Calculated properties

compound	space group	case	method	remark	formation energy [eV atom⁻¹]	expt.
Ti₄Si₃Ge	#10	-	PET-OMAD-S (machine-learned potential)	-	-0.60	-
MgZnO₂ (magnesium zinc oxide)	#12	-	DFT (PBE)	-	-2.02	-
Pb₂SnNbO₆ (lead tin niobium oxide)	#123	-	DFT (PBE)	doubtful: it includes the strain energy of another functional's geometry	-1.53	-
Te₂MoO₉	#164	-	MS2	doubtful: it includes the strain energy of another functional's geometry	-1.16	-
Nb₄BCTe₂	#164	-	DFT (PBEsol)	-	-0.52	-
zincblende CrP	-	-	DFT (PBE)	-	0.05	CrP (Pnma): formation enthalpy = -124.2 kJ/mol (298.15 K, chemical vapour transport equilibria)
ReSSe	#186	-	r2SCAN meta-GGA	doubtful: it includes the strain energy of another functional's geometry	-0.20	-
MgPbZr₂O₆ (magnesium lead zirconium oxide)	#25	-	DFT (PBE)	doubtful: it includes the strain energy of another functional's geometry	-2.66	-
Pb₂ZrHfO₆ (lead zirconium hafnium oxide)	#25	-	DFT (PBEsol)	-	-2.54	-
Hf₃TiO₈ (hafnium titanium oxide)	#215	-	rSCAN	doubtful: it includes the strain energy of another functional's geometry	-3.77	-
TiTa₅Ru₆ intermetallic	#10	-	SCAN	doubtful: it includes the strain energy of another functional's geometry	-0.50	-
Zn₄Se₃Te	#156	-	DFT (PBE)	-	-0.63	-
MgSnO₂ (magnesium tin oxide)	#129	-	r2SCAN meta-GGA	doubtful: it includes the strain energy of another functional's geometry	-1.95	-
BiNbO₄ (bismuth niobium oxide)	#2	-	MACE-MPA-0+D3(BJ) (machine-learned potential)	-	-2.28	-
Bi₂RuAlO₆ (bismuth ruthenium aluminum oxide)	#148	-	r2SCAN meta-GGA	-	-1.67	-
RbAgO (rubidium silver oxide)	#139	-	RPBE	doubtful: it includes the strain energy of another functional's geometry	-0.70	-
CoAg₂Cu₅ intermetallic	#156	-	WC	-	0.19	-
In₄P₃As	#38	-	MACE-MPA-0+D3(BJ) (machine-learned potential)	-	-0.18	-
Pb₆Hg₂S₃Se₅	#6	-	r2SCAN meta-GGA	-	-0.54	-
SrPbP (strontium lead phosphide)	#187	-	AM05	-	-0.42	-
Nb₃Si (niobium silicide)	#221	-	r2SCAN meta-GGA	-	-0.28	-
TaNb₃Co₈ intermetallic	#156	spins ferromagnetic	DFT-LDA	doubtful: it includes the strain energy of another functional's geometry	-0.25	-
TiMoS₂Se₂	#156	-	PET-MAD-S 1.6 (machine-learned potential)	doubtful: it includes the strain energy of another functional's geometry	-1.04	-
NbW₃O₈ (niobium tungsten oxide)	#21	-	DFT (PBEsol)	-	-2.08	-
In₂GaAlO₆ (indium gallium aluminum oxide)	#187	-	PBEsol+D3	-	-2.14	-
V₂SnSiO₈	#44	-	DFT (PBEsol)	-	-2.29	-
LaCaAlTiO₆	#216	-	DFT (PBE)	-	-3.16	-
Pb2BiNbO6	Pmm2	-	rev-vdW-DF2	-	-1.81	-
Zr₂Fe₃Ga intermetallic	#194	-	PET-OMat-S (machine-learned potential)	-	-0.38	-
V₂O₅ (vanadium oxide)	#55	-	DFT (PBEsol)	-	-2.31	V2O5 (Pmmn): formation enthalpy = -1552 kJ/mol (298 K)
TiNb₂N₃ (titanium niobium nitride)	#12	-	PET-OMat-S (machine-learned potential)	-	-1.22	-
ScInN2	P4/mmm	-	r2SCAN meta-GGA	-	-1.00	-